DFT results

Task: estimate the MS1 result for RbLiCdS$_{2}$ (P3m1, No. 156).
Answer: V/N 25 Å³/atom

Q: What does PBEsol give for AgMn2InTe4 (I-42m) (+1.5% biaxial strain in the (001) plane)?
A: The V/N is 31 Å³/atom.

Q: What does rVV10 give for TlNbOBr$_{4}$ (C2, No. 5)?
A: The V/N is 27 Å³/atom.

Task: estimate the PBEsol+U result for SbVO$_{4}$ (C2, No. 5).
Answer: V/N 16 Å³/atom

Task: estimate the PBEsol+U result for MgLa$_{2}$Y (P4mm, No. 99).
Answer: V/N 31 Å³/atom

Q: What does HSE06 give for Ti$_{4}$C$_{3}$Si (Pmm2, No. 25)?
A: The V/N is 12 Å³/atom.

Q: What does r²SCAN+rVV10 give for ZrPdSi (P$\bar{6}$2m, No. 189)?
A: The V/N is 16 Å³/atom.

Task: estimate the r²SCAN result for TaNb$_{2}$VN$_{4}$ (Pmm2, No. 25).
Answer: V/N 10 Å³/atom

Task: estimate the r²SCAN result for Mg$_{2}$PbSiP$_{4}$ (I$\bar{4}$, No. 82).
Answer: V/N 24 Å³/atom

Q: What does PBEsol give for Cs2Y2S3Te (P3m1)?
A: The V/N is 30 Å³/atom.

Task: estimate the HSE06 result for CaAgF$_{4}$ (I4/mcm, No. 140).
Answer: V/N 14 Å³/atom

Q: What does PET-OMat-S+D3(BJ) (machine-learned potential) give for ZrSn$_{2}$S$_{5}$Se (P3m1, No. 156) (-1.6% biaxial strain in the (0001) plane)?
A: The V/N is 22 Å³/atom.

Q: What does r²SCAN give for CsTlCu$_{2}$Br$_{3}$Cl (P1, No. 1)?
A: The V/N is 34 Å³/atom.

Task: estimate the SevenNet-0 (machine-learned potential) result for TlSiO$_{3}$ (P$\bar{3}$1m, No. 162).
Answer: V/N 15 Å³/atom

Q: What does BLYP give for Ba$_{3}$BeN$_{2}$O (P4/mmm, No. 123)?
A: The V/N is 22 Å³/atom.

Task: estimate the r²SCANh result for CdHgBe$_{4}$S$_{6}$ (P3m1, No. 156).
Answer: V/N 18 Å³/atom

Task: estimate the GAM result for Ti3Mn2Fe (P4/mmm) (+3% biaxial strain in the (001) plane) (remark: doubtful).
Answer: V/N 15 Å³/atom

Q: What does PBEsol+D3(BJ) give for Mg2SiGePSb3 (P1)?
A: The V/N is 27 Å³/atom.

Task: estimate the r²SCAN+rVV10 result for NiAu$_{2}$Zn (I$\bar{4}$m2, No. 119).
Answer: V/N 15 Å³/atom

Q: What does r²SCAN give for Mg$_{2}$Zn$_{2}$S$_{3}$Se (Cmm2, No. 35)?
A: The V/N is 22 Å³/atom.

Experiment gives KCuTe (P63/mmc) a volume of 28.57 Å³/atom (diffraction).
Task: estimate the r²SCAN result for KCuTe (P63/mmc).
Answer: V/N 29 Å³/atom

Q: What does HSE06 give for Ti2SnN (R-3m)?
A: The V/N is 15 Å³/atom.

Task: estimate the MACE-MPA-0 (machine-learned potential) result for elpasolite Rb$_{2}$NaAlF$_{6}$.
Answer: V/N 15 Å³/atom

Q: What does MACE-MPA-0 (machine-learned potential) give for Hg2ZnSSe2 (Imm2)?
A: The V/N is 27 Å³/atom.

In the lab, unstrained TaCo2Ga (Fm-3m) shows a volume of 12.99 Å³/atom (diffraction).
Task: estimate the PBEsol result for TaCo2Ga (Fm-3m) (-3.6% biaxial strain in the (001) plane).
Answer: V/N 13 Å³/atom

Task: estimate the HSE06 result for BaGa$_{3}$Al (I4mm, No. 107).
Answer: V/N 23 Å³/atom

Q: What does r²SCAN give for Ti$_{3}$MoC$_{2}$As$_{2}$ (P3m1, No. 156)?
A: The V/N is 13 Å³/atom.

Task: estimate the PET-OMAD-S (machine-learned potential) result for Ag2ZnSnS4 (I-42m).
Answer: V/N 22 Å³/atom

Task: estimate the PBEsol result for InAlP$_{2}$ (P$\bar{4}$m2, No. 115) (-3% biaxial strain in the (100) plane).
Answer: V/N 22 Å³/atom

When KTaO3 (Pm-3m) is measured, the volume is 12.69 Å³/atom (298 K, diffraction).
Task: estimate the TM result for potassium tantalate (Cmmm, No. 65).
Answer: V/N 13 Å³/atom

Task: estimate the HSE06 result for Mg$_{3}$Rh$_{2}$Cu (P4/mmm, No. 123).
Answer: V/N 15 Å³/atom

Q: What does rVV10 give for WPd3Cu2 (P4/mmm)?
A: The V/N is 15 Å³/atom.